Computed values

crystal  space group  method  remark  cell volume per atom [Å³ per atom]  observed
rhombohedral ordered LuGa0.5Al0.5O3  R3  SevenNet-0 (machine-learned potential)  -  11  -
AlH3  Fd-3m  DFT-PBE  -  12  AlH3 (Pnnm): volume 9.52 Å³/atom (293 K, diffraction)
rhombohedral AlBP2  R3m  PET-MAD-S 1.6+D3(BJ) (machine-learned potential)  -  16  -
orthorhombic YSc2In2N5  Immm  DFT-PBEsol  -  12  -
monoclinic ordered SnS1.5Se0.5  Pm  PBE+D3(BJ)  -  23  -
tetragonal Zr2AlN3  I4/mmm  PET-OMat-S (machine-learned potential)  -  11  -
Sc2GaAlO6  R3  DFT-PBE  -  11  -
orthorhombic MnFeSSe  Pmm2  rVV10  doubtful  18  -
trigonal ordered Mg0.5Cd0.5S0.5Se0.5  P3m1  DFT-PBEsol  -  25  -
2H-GaP  -  DFT (LDA)  -  20  GaP (F-43m): volume 20.24 Å³/atom (diffraction)
cubic Sc  Fm-3m  DFT (LDA)  -  22  volume 23.41 Å³/atom (diffraction)
trigonal V2NbB2C  P-3m1  MACE-MPA-0 (machine-learned potential)  -  10  -